Within r²SCAN, manganese metatitanate (MnTiO₃) (R3c) (biaxially strained by +3% in the (0001) plane, cell otherwise fixed) is found to have a calculated band gap of 1.91 eV.
Within DFT-LDA, Fe₃CoPtNi (P3m1) (biaxially strained by -2.25% in the (0001) plane, cell otherwise fixed) is found to have a largest spin moment on one atom of 2.270 μB and an energy relative to the unstrained cell of 19.31 meV/atom.
Nb₃Cr₃Ga₂ (Pmm2) was studied in optB88-vdW (remark: doubtful: it includes the strain energy of another functional's geometry), where its formation energy equals 0.00 eV/atom.
In the lab, LiNbO3 (R3c) shows a band gap of 4.0 eV (approximate value). Within GGA-PBEsol, ilmenite-type lithium metaniobate (R3̄) is found to have a calculated band gap of 3.90 eV.
An atomically thin sheet of stannic sulfide (SnS₂) was studied in rSCAN, where its ionization potential equals 7.19 eV.
An atomically thin sheet of iron(III) oxychloride (FeOCl) was studied in r²SCAN, where its magnetic moment equals 1.67 μB/atom.
Within PET-OMat-S (machine-learned potential), MgZnMo2O8 (P2) (remark: without LO-TO splitting) is found to have a highest zone-center phonon of 814 cm-1.
Within AM05, TiW₆ (Fmmm) is found to have a density of states within about 0.2 eV of the Fermi level of 0.586 states/eV per atom.
Experiment gives Ga3AlN4 (alloy, P63mc) a band gap of 3.95 eV (film, 106 nm, 300 K, spectroscopic ellipsometry). Within HSE06@PBE, Ga₃AlN₄ (P4̄3m) (ε = +1% along [111], all other strain components zero) is found to have a calculated smallest direct gap of 3.543 eV.
Within GGA-PBEsol, Sr₃HfVO₇ (I4mm) is found to have a volume of 13.4 Å³/atom.
CsCu₂Br₃ (Cmcm) (in the CsCu₂I₃ lattice) was studied in GGA-PBEsol, where its mean distance to the nearest neighbour equals 2.667 Å and its mean distance from the Br site to its first shell of neighbours equals 2.480 Å.
As measured, Ti2Ga (P63/mmc) has a formation enthalpy of -117 kJ/mol, or -0.4042 eV/atom (powder, 298 K, direct synthesis calorimetry). Ti2Ga (P63/mmc) was studied in MACE-MPA-0 (machine-learned potential), where its formation energy equals -0.42 eV/atom.